Experiment gives Dy2O3 (Ia-3) a volume of 15.01 Å³/atom (diffraction). We ran r2SCAN meta-GGA on A-type dysprosia and found that its mean atomic volume is 13.5 Å3/atom. When Sc2Co3Si in P63/mmc (no spin) is calculated with r2SCAN meta-GGA, the enthalpy of formation is -0.47 eV atom⁻¹. When PdRb3H5 in P4/mbm, No. 127 is calculated with DFT (PBE), the ρ is 3.26 g/cc, the formation energy with respect to competing phases is 7 meV/atom and the cohesive energy (E_coh) is 2.18 eV atom⁻¹. When MgFeSn4 in I422 is calculated with DFT (PBEsol), the magnetization M is 0.31 μ_B/atom. We ran r2SCAN meta-GGA on Zn17Nd2 in R-3m, No. 166 and found that its enthalpy of formation is -0.30 eV atom⁻¹. We ran r2SCAN+U on VTlCl3 in Pnma, No. 62 and found that its largest local moment is 2.44 μB, its μ_0M_s is 0.00 T and its lowest energy among non-FM spin configurations, referenced to FM is -96 meV per magnetic atom. We ran r2SCAN meta-GGA on Na3MoSe3 in R-3 and found that its enthalpy of formation is -0.99 eV atom⁻¹. We ran r2SCAN meta-GGA on W2Sr2BaO9 in R-3m, No. 166 and found that its ρ is 7.38 g/cc and its cohesive energy (E_coh) is 6.26 eV atom⁻¹. When Y4NiPt3 in Pm is calculated with r2SCAN meta-GGA, the enthalpy of formation is -1.11 eV atom⁻¹. When AgCs2AsI6 in Fm-3m, No. 225 is calculated with r2SCAN meta-GGA, the ρ is 4.94 g/cc, the formation energy with respect to competing phases is 27 meV/atom and the cohesive energy (E_coh) is 2.34 eV atom⁻¹. We ran r2SCAN meta-GGA on Ta3Th2O11 in Cm, No. 8 (remark: the magnetic order is undecided) and found that its magnetization M is 0.06 μ_B/atom. When La2I3 in P-3m1, No. 164 is calculated with r2SCAN+rVV10, the ρ is 5.98 g/cc, the cohesive energy (E_coh) is 3.98 eV atom⁻¹ and the total DOS at the Fermi energy is 0.464 per eV per atom.